DFT results

Q: What does MACE-MPA-0 (machine-learned potential) give for KScIn2Br6 [R3] (R3 order with 80% unlike pairs) (remark: doubtful: a label or description may not fit the structure that was computed)?
A: The configurational energy relative to the ordered R3 structure containing 100% unlike pairs is -0.128 meV/atom.

Task: estimate the PBEsol result for γ-Ni2SiO4 (-1.5% uniaxial strain along [111]).
Answer: max. atomic spin moment ms 1.553 μB, energy difference ΔE with respect to the unstrained lattice 1.543 meV/atom and stress along the uniaxial loading direction (positive for tension) -3.378 GPa
Measurements on unstrained Ni2SiO4 (Pnma) find an ordered moment of 2.03 μB (for Ni, 2 K, neutron powder diffraction).

Task: estimate the DD-r2SCANH result for C8H32N4O16P4 [I-4] (at 1 GPa).
Answer: calculated E_gap 10.14 eV

Task: estimate the PBEsol result for ordered Sn0.75Ge0.25O [P2/c].
Answer: mean distance between the oxygen site and the 6 closest atoms 2.418 Å

Task: estimate the PBEsol result for Sb [P6_3/mmc].
Answer: DOS within ~0.2 eV of EF 0.665 states/eV per atom and average vF 11.21 10⁵ m/s

Task: estimate the HSE06 result for Ti5CuNi2 [P4/mmm].
Answer: DOS within ~0.4 eV of EF 1.133 states/eV per atom

Task: estimate the LDA (VWN) result for Ru5Ge2Si3 [P2/m] (on the lattice of Co5Ge2Si3).
Answer: DOS within ~0.2 eV of EF 0.223 states/eV per atom

Q: What does PBEsol give for MnRu2Sb [Fm-3m]?
A: The ΔHf is -0.08 eV/atom.

Q: What does vdW-DF-cx give for IrGe [Pnma]?
A: The calculated E_gap is 0.00 eV.
In experiments on it, the band gap is 0 eV (B13, MnP type, a metal, no gap).

Q: What does HSE06 give for Zr2HgGa [P4/mmm] (on the lattice of Zr2HgAl)?
A: The DOS within ~0.2 eV of EF is 0.486 states/eV per atom and the average vF is 6.271 10⁵ m/s.

Q: What does r2SCAN+rVV10 give for HfTaS2Se2 [C2/m] (-2.25% biaxial strain in the (100) plane)?
A: The DOS within ~0.2 eV of EF is 0.313 states/eV per atom.

Task: estimate the r²SCAN result for MgZnSeTe [R3m].
Answer: volume 27.7 Å³/atom

Task: estimate the HSE06 result for AgCu2I4 [P-42m].
Answer: calculated E_gap 0.00 eV

Q: What does r2SCAN+SOC give for Cu3S2Se [R3m]?
A: The ΔHf is -0.25 eV/atom.

Q: What does r²SCAN give for NbS [P63/mmc] (started as wurtzite) (remark: doubtful)?
A: The DOS within ~0.2 eV of EF is 1.060 states/eV per atom.

Task: estimate the PBEsol result for HfNbN [P4/nmm].
Answer: C33 417.1 GPa, C44 106.0 GPa, Poisson's ratio νH in the Hill approximation 0.285, speed of sound (longitudinal, polycrystalline) 5.711 km/s, transverse sound velocity vt of the polycrystalline aggregate 3.132 km/s and Debye characteristic temperature from elastic data 433.4 K

Q: What does LAK give for ordered In1.5Al0.5NAs [Pm]?
A: The DOS within ~0.2 eV of EF is 0.043 states/eV per atom.

Q: What does r²SCAN give for La2Zn5Al3 [P-4m2] (at 1.5 GPa)?
A: The length of lattice vector a is 4.318 Å, the lattice parameter c is 10.48 Å, the calculated density is 5.828 g cm⁻³, the average distance from each atom to its closest neighbor is 2.673 Å, the shortest bond length from La to its first coordination sphere is 3.280 Å and the distance from La to its farthest first-shell neighbor is 3.446 Å.

Task: estimate the PBEsol result for Ti2InTe4 [P2/m].
Answer: lowest Γ-point phonon frequency excluding acoustic modes (imaginary reported as negative) 41.88 cm-1

Task: estimate the EAM (force field) result for Fe8Co3Pt2Ni3 [Amm2] (-1.6% biaxial strain in the (100) plane).
Answer: volume 11.4 Å³/atom

Q: What does LDA give for GeSe2 [I-42d] (-0.5% biaxial strain in the (110) plane) (remark: doubtful: it relaxed to a cell whose proportions differ from the given one's by over 8%)?
A: The energy difference ΔE with respect to the unstrained lattice is 0.203 meV/atom and the mean in-plane stress σ∥ (positive = tensile) is -0.259 GPa.

Q: What does SCAN give for Pb2HgO2Cl2 [C2/m] (+2.4% biaxial strain in the (010) plane)?
A: The median optical excitation energy is 6.331 eV.

Q: What does HSE06 give for Na2InBiI6 [R3] (+1% biaxial strain in the (0001) plane, other dimensions held) (remark: doubtful: the k-points may have missed a band edge, or a crossing of bands)?
A: The average electron effective mass is 0.79 mₑ.

Task: estimate the r²SCAN result for Cu2Al [I4/mmm].
Answer: C13 118.6 GPa, C33 213.1 GPa, C44 111.5 GPa and Poisson's ratio νH in the Hill approximation 0.349